Al1 P1 Se1 Zn1 (R3m) by r2SCAN => lattice parameter a 3.921 Å, c-axis lattice parameter 19.33 Å, crystallographic density D_x 3.917 g/cm³, mean nearest-neighbour distance 2.369 Å, minimum distance from Zn to its nearest neighbors 2.332 Å, distance from Zn to its farthest first-shell neighbor 2.460 Å
tetragonal MnN, +0.8% biaxial strain in the (001) plane by r2SCAN => lattice parameter a 3.000 Å, c-axis lattice parameter 4.129 Å, crystallographic density D_x 6.161 g/cm³, mean nearest-neighbour distance 2.064 Å, minimum distance from Mn to its nearest neighbors 2.064 Å, distance from Mn to its farthest first-shell neighbor 2.122 Å; vs expt.: unstrained MnN (I4/mmm): a = 2.994, c = 4.175 Å (synchrotron powder X-ray diffraction)
Na2LiAg3C6 (sodium lithium silver carbide) (R32) by r2SCAN => lattice parameter a 7.188 Å, c-axis lattice parameter 15.87 Å, crystallographic density D_x 3.147 g/cm³, mean nearest-neighbour distance 1.749 Å, average distance from Ag to its 2 nearest neighbors 2.034 Å
AlNbO4 (Cmmm), +1.5% uniaxial strain along [100] by HSE06 => lattice parameter a 6.452 Å, lattice constant b 6.490 Å, c-axis lattice parameter 2.969 Å, crystallographic density D_x 4.912 g/cm³, mean nearest-neighbour distance 1.948 Å, minimum distance from Nb to its nearest neighbors 1.972 Å
Bi1 In2 Sb1 (P-4m2) by r2SCAN => lattice parameter a 4.713 Å, c-axis lattice parameter 6.640 Å, crystallographic density D_x 6.309 g/cm³, mean nearest-neighbour distance 2.870 Å
ordered Mg0.25Cd0.75S0.75Se0.25 (P3m1), at 2 GPa by HSE06 => lattice parameter a 4.131 Å, c-axis lattice parameter 13.44 Å, crystallographic density D_x 4.488 g/cm³, mean nearest-neighbour distance 2.513 Å, minimum distance from Mg to its nearest neighbors 2.473 Å, distance from Mg to its farthest first-shell neighbor 2.554 Å
intermetallic TiAg3 (P6_3/mmc) by r2SCAN => lattice parameter a 5.840 Å, c-axis lattice parameter 4.680 Å, crystallographic density D_x 8.924 g/cm³, mean nearest-neighbour distance 2.883 Å, average distance from Ag to its 12 nearest neighbors 2.902 Å
intermetallic Hf3Ru2Ir (P4/mmm) by r2SCAN => lattice parameter a 3.268 Å, c-axis lattice parameter 9.572 Å, crystallographic density D_x 15.11 g/cm³, mean nearest-neighbour distance 2.806 Å
ZnPbP2 (zinc lead phosphide) (I-42d), +3% biaxial strain in the (001) plane by r2SCAN => lattice parameter a 5.912 Å, c-axis lattice parameter 11.25 Å, crystallographic density D_x 5.651 g/cm³, mean nearest-neighbour distance 2.466 Å, minimum distance from Pb to its nearest neighbors 2.642 Å, distance from Pb to its farthest first-shell neighbor 2.642 Å
SrMgSe2 (strontium magnesium selenide) (R-3m), +1% biaxial strain in the (0001) plane by r2SCAN => lattice parameter a 4.193 Å, c-axis lattice parameter 20.24 Å, crystallographic density D_x 4.362 g/cm³, mean nearest-neighbour distance 2.893 Å, minimum distance from Se to its nearest neighbors 2.829 Å, distance from Se to its farthest first-shell neighbor 3.084 Å
Zr2CoGe (zirconium cobalt germanide) (P2_1/m) by r2SCAN => lattice parameter a 5.421 Å, lattice constant b 3.752 Å, c-axis lattice parameter 7.492 Å, crystallographic density D_x 7.335 g/cm³, mean nearest-neighbour distance 2.554 Å, β (conventional cell) 111.1 deg
C1 Ge1 Si10 (P3m1), -3% biaxial strain in the (0001) plane by r2SCAN => lattice parameter a 3.639 Å, c-axis lattice parameter 18.68 Å, crystallographic density D_x 2.834 g/cm³, mean nearest-neighbour distance 2.212 Å, minimum distance from C to its nearest neighbors 1.913 Å, distance from C to its farthest first-shell neighbor 1.913 Å